calcium palladium silicide CaPd₂Si₂ (I4/mmm)
functional: DFT-PBEsol
remark: without LO-TO splitting
highest zone-center phonon: 380 cm-1

hexagonal molybdenum monophosphide, P = 6 GPa
functional: PET-OMAD-S (machine-learned potential)
remark: without LO-TO splitting
highest zone-center phonon: 418 cm-1
experiment: MoP (P-6m2) at ambient pressure: highest zone-centre phonon = 409 cm⁻¹ (single crystal, Raman at room temperature)

tungsten molybdenum nitride WMoN (R3m)
functional: PET-OMat-S (machine-learned potential)
remark: without LO-TO splitting
highest zone-center phonon: 578 cm-1

RuRh intermetallic (P3̄m1)
functional: DFT-PBEsol
remark: without LO-TO splitting
highest zone-center phonon: 275 cm-1